DFT results

Mg2HgZnS4 (space group P3m1), at 2 GPa by DFT-HSE06 -> computed lowest direct band-gap energy E$_{dir}$ 2.216 eV
monoclinic WMo$_{2}$S$_{2}$Se$_{4}$ (space group Cm, monoclinic), +1.2% uniaxial strain along [010] by r²SCAN+D3(BJ) -> computed lowest direct band-gap energy E$_{dir}$ 1.386 eV
monoclinic scandium aluminate (ScAlO$_{3}$) (space group P2$_{1}$/m, monoclinic), +1.5% biaxial strain in the (100) plane by SCAN0 -> computed lowest direct band-gap energy E$_{dir}$ 7.889 eV
tetragonal zirconium orthosilicate (ZrSiO$_{4}$) (space group I4$_{1}$/amd, tetragonal), +2% biaxial strain in the (110) plane by DFT-HSE06 -> computed lowest direct band-gap energy E$_{dir}$ 6.662 eV
orthorhombic CaCdHgF$_{6}$ (space group Imm2, orthorhombic) by DFT-HSE06 -> computed lowest direct band-gap energy E$_{dir}$ 4.592 eV
monoclinic PNO (space group Cc, monoclinic), +3% biaxial strain in the (001) plane, other dimensions held by HSE12s -> computed lowest direct band-gap energy E$_{dir}$ 7.237 eV
LuScTe2BrCl (space group Pmm2), -1.5% biaxial strain in the (001) plane by HSE06+D3 -> computed lowest direct band-gap energy E$_{dir}$ 1.534 eV, energy relative to the unstrained structure 4.426 meV/atom, average in-plane normal stress (+ tensile, − compressive) -1.523 GPa
ceria (CeO2) (space group Fm-3m), -4.5% biaxial strain in the (110) plane, other dimensions held by r²SCAN0+SOC -> computed lowest direct band-gap energy E$_{dir}$ 5.069 eV [measured: unstrained CeO2 (fluorite, Fm-3m): smallest direct gap 3.37 eV (powder, diffuse reflectance)]
orthorhombic CdZn$_{2}$Se$_{3}$ (space group Imm2, orthorhombic), at 2 GPa by HISS -> computed lowest direct band-gap energy E$_{dir}$ 2.502 eV
tetragonal ordered Sn$_{0.25}$Ge$_{0.5}$Si$_{0.25}$O$_{2}$ (space group P$\bar{4}$, tetragonal) by HISS -> computed lowest direct band-gap energy E$_{dir}$ 6.481 eV
monoclinic Rb$_{2}$PbCd$_{2}$Se$_{4}$ (space group C2/m, monoclinic), +2% uniaxial strain along [010] by DD-RSH-CAM -> computed lowest direct band-gap energy E$_{dir}$ 3.011 eV
cubic calcium fluoride, -0.75% uniaxial strain along [111] by evGW0@r²SCAN -> computed lowest direct band-gap energy E$_{dir}$ 11.59 eV [measured: unstrained CaF2 (Fm-3m): smallest direct gap 12.1 eV (far-UV reflectance)]
rhombohedral AgCNS (space group R3m, rhombohedral), +1.5% uniaxial strain along [1-100] by HLE17 -> computed lowest direct band-gap energy E$_{dir}$ 4.095 eV
orthorhombic ordered Mg$_{0.25}$Cd$_{0.75}$S$_{0.5}$Te$_{0.5}$ (space group Fmm2, orthorhombic) by DFT-r2SCAN -> computed lowest direct band-gap energy E$_{dir}$ 1.317 eV
GaAl5PAs5 (space group P3m1), +2.4% biaxial strain in the (0001) plane by evGW0@r²SCAN -> computed lowest direct band-gap energy E$_{dir}$ 2.049 eV
PbZrO3 (space group R-3) by DD-RSH-CAM -> computed lowest direct band-gap energy E$_{dir}$ 5.622 eV
InAl4N2P3 (space group R3m) by DFT-HSE06 -> computed lowest direct band-gap energy E$_{dir}$ 0.605 eV, hole conductivity effective mass (directional harmonic mean) 0.354 m_0
ε-InSe (space group P-6m2), +2.4% biaxial strain in the (0001) plane, other dimensions held by HSE06+D3(BJ) -> computed lowest direct band-gap energy E$_{dir}$ 0.790 eV [measured: unstrained InSe (P-6m2): band gap 1.31 eV (4 K, near-band-edge photoluminescence peak)]
ZrS3 (space group P21/m) by B1WC -> computed lowest direct band-gap energy E$_{dir}$ 2.127 eV [measured: smallest direct gap 2.57 eV (ZrSe3 type, single crystal, E perpendicular to b, optical absorption)]
trigonal BaTlO$_{6}$I (space group P312, trigonal) by HISS+SOC -> computed lowest direct band-gap energy E$_{dir}$ 4.393 eV
monoclinic AlYO$_{3}$ (space group P2$_{1}$/m, monoclinic) by DFT-HSE06 -> computed lowest direct band-gap energy E$_{dir}$ 4.429 eV
orthorhombic Tl$_{2}$H$_{2}$I$_{3}$Br (space group Fmm2, orthorhombic) by SCAN+rVV10 -> computed lowest direct band-gap energy E$_{dir}$ 2.013 eV
triclinic BaB$_{2}$SiS$_{6}$ (space group P1, triclinic) by M05-2X -> computed lowest direct band-gap energy E$_{dir}$ 6.285 eV
LiSr2O6I (space group R-3) by DFT (LDA) -> computed lowest direct band-gap energy E$_{dir}$ 1.802 eV